Calculated properties

Formula, Symmetry, System, Theory, Remark, Result, lab value
Ti4InAs3, "P63/mmc, hexagonal", -, DFT (r2SCAN), -, formation energy -0.79 eV per atom, -
WCo7, "Fm-3m, cubic", -, DFT-PBEsol, -, magnetic moment 0.96 μB per atom, -
K2NiF4-type dicalcium germanate, -, under uniaxial strain of +1.5% in the [110] direction, mBEEF, -, volume 11.9 Å³ per atom, "unstrained Ca2GeO4 (Pnma): volume 14.46 Å³/atom (295 K, diffraction)"
AgCuAu2Sn2, "Immm, orthorhombic", "+2% [100] uniaxial strain, lateral dimensions fixed", DFT-PBEsol, -, "density of states within about 0.2 eV of the Fermi level 0.335 states/eV per atom; energy relative to the unstrained cell 2.650 meV/atom; uniaxial stress, positive in tension 2.428 GPa", -
Fe5Co4Ni, P4/mmm, -, MACE-MPA-0 (machine-learned potential), without LO-TO splitting, highest zone-center phonon 259 cm⁻¹, -
Sb3Te4, "R-3m, rhombohedral", -, mBEEF, doubtful, density of states within about 0.2 eV of the Fermi level 0.479 states/eV per atom, -
SbFeO3, "Pnma, orthorhombic", -, DFT-PBEsol, not the ground state, magnetic moment 0.61 μB per atom, -
Mo2Co5Ir, "Amm2, orthorhombic", -, DFT-PBEsol, -, density of states within about 0.2 eV of the Fermi level 0.836 states/eV per atom; spin polarisation near the Fermi level 4.63 %; largest spin moment on one atom 0.535 μB, -
HfZrGeO6, I4mm, -, optB88-vdW, -, calculated band gap 0.00 eV, -
americium(III) oxychloride, "P4/nmm, tetragonal", -, AM05+U, -, magnetic moment 2.00 μB per atom, -
ZrCo3Ge4, "Pm, monoclinic", -, MACE-MPA-0 (machine-learned potential), -, volume 14.8 Å³ per atom, -
LaGaN2, "P3121, trigonal", under uniaxial strain of -2.4% in the [0001] direction, hybrid DFT (HSE06), -, calculated band gap 3.93 eV, -